Simulation summary

formula	space group	system	theory	remark	result	lab value
Ge₅SiN₈	No. 166	-3.6% uniaxial strain along [1-100], other dimensions held	DFT-LDA	-	electron effective mass 0.35 electron masses	-
ZrNiGeSi	Pmn21	-	PET-OMat-S (machine-learned potential)	without LO-TO splitting	highest zone-center phonon 344 cm⁻¹	-
HfZrTi₂S₈ (hafnium zirconium titanium sulfide)	No. 38	-	DFT (PBE)	doubtful: the gap is so narrow that the bands may be inverted	electron effective mass 0.13 electron masses	-
ZrTa₂Mo₃C₆ (zirconium tantalum molybdenum carbide)	No. 10	+1.6% biaxial strain in the (001) plane	PET-MAD-S 1.6 (machine-learned potential)	-	volume 11 Å³ per atom	-
Fe₆HgO₈ (iron mercury oxide)	No. 225	-	r2SCAN meta-GGA	-	largest spin moment on one atom 3.450 μB	-
gallium monophosphide (GaP)	No. 194	-	DFT (PBE)	-	volume 17 Å³ per atom	GaP (F-43m): volume = 20.24 Å³/atom (diffraction)
lanthanum iron oxide (LaFeO₃)	No. 221	at 3 GPa	DFT (PBEsol)	-	volume 11 Å³ per atom	LaFeO3 (Pnma) at ambient pressure: volume = 12.11 Å³/atom (diffraction)
Nb2SSe2Te	P3m1	P3m1 order with 31% unlike pairs	SCAN	-	calculated band gap 0.0 eV	-
PbCd4Se5	Imm2	-	HSE06@PBE	-	calculated smallest direct gap 1.949 eV	-
Ga₃Al₂Sb₅ (gallium aluminum antimonide)	No. 44	-	vdW-DF-C09	doubtful	electron effective mass 0.04 electron masses	-
RuFe6	C2/m	-1.5% uniaxial strain along [010]	DFT (PBEsol)	-	volume 11 Å³ per atom	-
ZrTiN₂ (zirconium titanium nitride)	No. 123	-	r2SCAN meta-GGA	-	density of states within about 0.2 eV of the Fermi level 0.413 states/eV per atom; mean Fermi velocity 7.404 10⁵ m/s	-